Computed values

Sr2RhAl [R3m] was studied in r2SCAN+rVV10, where its formation energy equals -0.43 eV per atom. C9H7Cl2NO [P-1] was studied in r2SCAN+rVV10, where its formation energy equals -0.22 eV per atom. In the lab, Li3In2 (R-3m) shows a formation enthalpy of -130.5 kJ/mol, or -0.2705 eV/atom (298 K, solution calorimetry in liquid tin). Within r2SCAN, Li₃In₂ [R-3m, No. 166] is found to have a formation energy of -0.38 eV per atom. Within r2SCAN, Sr6Au2P [Pnnm] is found to have a formation energy of -0.69 eV per atom. Within r2SCAN+rVV10, Sb₃SCl₇ [Cm, No. 8] is found to have a formation energy of -0.93 eV per atom. Fe₂Co₃Si [Cmmm, No. 65] was studied in r2SCAN, where its formation energy equals -0.31 eV per atom. Y₄AsS₃ [I4/mmm, No. 139] was studied in r2SCAN, where its formation energy equals -2.17 eV per atom. Sr2FeAmO6 [Fm-3m] was studied in r2SCAN+U, where its formation energy equals -2.72 eV per atom.